antiperovskite Sc$_{3}$InN [Pm-3m] by DFT (PBEsol) -> a-axis lattice constant 4.415 Å, ρ$_{calc}$ 5.090 g/cm^3, avg. NN distance r$_{NN}$ 2.390 Å, average distance between N and its 6 nearest neighbours 2.207 Å; vs experimental value: a = 4.448 Å (cubic)
Zr$_{3}$GeO$_{8}$ [P-43m], at the lattice parameters of Zr$_{3}$SnO$_{8}$ by mBJ -> computed electronic band gap 4.91 eV
Rb$_{4}$SeTe [P4/mmm] by GW (G0W0 from r2SCAN) -> computed electronic band gap 3.45 eV
ScAgSeTe [R-3m] by DFT (PBEsol) (remark: doubtful) -> static ε$_{r}$ 26.5
Cu$_{2}$CdSiS$_{2}$Te$_{2}$ [C2] by DFT (PBEsol) -> electron band mass 0.11 m_0
NaPH2 [Imm2] by DFT (r2SCAN) -> formation energy from the elements -0.26 eV atom⁻¹
SrZnTeO$_{5}$ [C2/c] by hybrid DFT (HSE06) -> minimum optical phonon frequency ω$_{min}$ at the Γ point (imaginary modes negative) 61.48 cm^-1
AgGaTe2 [I-42d], -2.25% uniaxial strain along [110], other dimensions held by rMGGAC -> computed smallest valence-to-conduction band gap at the same k-point 1.520 eV; vs experimental value: unstrained AgGaTe2 (I-42d): band gap 1.15 eV
SnC4Si [P1] by DFT (r2SCAN) (remark: doubtful: the cells may differ in a second way, such as a distortion that only some of them made, so their differences needn't come from the stated change) -> volume per atom 11.3 Å³/atom
Rh$_{2}$Ni$_{3}$ [Immm], biaxially strained by -1% in the (100) plane by DFT (PBEsol) -> volume per atom 11.6 Å³/atom
Pb$_{6}$S$_{5}$Te [C2/m] by evGW@r2SCAN -> computed electronic band gap 0.76 eV
In$_{3}$Al$_{2}$As$_{5}$ [R3m], pressure: 3 GPa by SevenNet-l3i5+D3(BJ) (machine-learned potential) -> minimum optical phonon frequency ω$_{min}$ at the Γ point (imaginary modes negative) 28.61 cm^-1